When O6SbScSr2 (Fm-3m) is calculated with vdW-DF3-opt1, the volume per atom is 13.1 Å³/atom.
We ran Stillinger-Weber (force field) on ordered Zn0.25Hg0.75Te (Amm2) and found that its volume per atom is 32.3 Å³/atom.
When InO3PSr3 (P63/mmc) is calculated with SevenNet-0 (machine-learned potential), the volume per atom is 25.2 Å³/atom.
When Ge4IrNi (P4/mmm) is calculated with r2SCAN meta-GGA, the volume per atom is 16.2 Å³/atom.
When Cu2Ti3 (I4/mmm) is calculated with BLYP, the volume per atom is 15.6 Å³/atom.
We ran optB88-vdW on AgCu2 (P63/mmc) and found that its volume per atom is 14.1 Å³/atom.
When Ag2Ca3Ga (Cmmm) is calculated with BEEF-vdW, the volume per atom is 26.3 Å³/atom.
When Cs2I3Rb (P-3m1) is calculated with mBEEF, the volume per atom is 57.7 Å³/atom.
We ran r2SCAN+rVV10 on HgMg2PbTe4 (P3m1) and found that its volume per atom is 36.7 Å³/atom.
When W2NbIr (P42/mmc) is calculated with r2SCAN meta-GGA, the volume per atom is 16.0 Å³/atom.
When AlGaSSe2 (Cc) is calculated with DFT-LDA, the volume per atom is 22.7 Å³/atom.
We ran r2SCAN meta-GGA on Al2BGaN4 (I-4) and found that its volume per atom is 9.4 Å³/atom.
We ran DFT-LDA on AuSn (P21/m) and found that its volume per atom is 21.1 Å³/atom. Measurements on AuSn (P63/mmc) find a volume of 22.35 Å³/atom (diffraction).
When Cs2F5Mo (P4/mmm) is calculated with DFT (PBEsol) (remark: not the ground state), the volume per atom is 22.4 Å³/atom.
When Cs4Pt2S2SeTe (Cm) is calculated with DFT (PBEsol), the volume per atom is 31.0 Å³/atom.
We ran rMS-RPBEl on CrNiP (P-62m) and found that its volume per atom is 11.9 Å³/atom.
When B2S3 (Cmc21) (+1% uniaxial strain along [100]) is calculated with r2SCAN+D3(BJ), the volume per atom is 14.2 Å³/atom. Measurements on unstrained B2S3 (P21/c) find a volume of 20.04 Å³/atom (diffraction).
We ran DFT-LDA on GeIr2SnTe8 (P-1) and found that its volume per atom is 25.9 Å³/atom.
When Au2HfRh (P4/mmm) is calculated with BEEF-vdW, the volume per atom is 17.6 Å³/atom.
When BaGa2Ge2 (I4/mmm) is calculated with DFT (PBEsol), the volume per atom is 22.7 Å³/atom.
We ran DFT-LDA on rock-salt NTi (+2.4% biaxial strain in the (111) plane) and found that its volume per atom is 9.4 Å³/atom. Experimentally, unstrained NTi (Fm-3m) has a volume of 9.51 Å³/atom (diffraction).
When AuO2Sc (R-3m) (+1% biaxial strain in the (0001) plane) is calculated with AM05, the volume per atom is 13.9 Å³/atom.
When Mg2PtRhCu4 (I4/mmm) is calculated with MS-B86bl, the volume per atom is 13.4 Å³/atom.
We ran PET-OMAD-S (machine-learned potential) on AlCd2In3O8 (R-3m) and found that its volume per atom is 13.0 Å³/atom.